KTlAu2Te2 (P-3m1, #164) by DFT-PBEsol -> density of states within about 0.2 eV of the Fermi energy 0.044 states/eV per atom, G_Hill 14.80 GPa, Hill-averaged Young's modulus 38.97 GPa, elastic tensor component C11 90.90 GPa, elastic tensor component C12 61.03 GPa, elastic tensor component C13 15.98 GPa
MgV2O5 (Cmcm), Cd substituting for V, 25% Cd by hybrid DFT (HSE06) (remark: doubtful) -> calculated largest Eg near the Fermi energy 0.764 eV
TiPd (P4/mmm, #123) by MACE-MPA-0 (machine-learned potential) -> V/N 15.7 Å³ per atom; vs observed: TiPd (Pm-3m): volume = 16.08 Å³/atom (diffraction)
NbGeTe4 (Cmc21, #36), two-dimensional (2D) nanosheet, 1L by r2SCAN+D3(BJ) -> cleavage energy Ecl 0.42 J m⁻²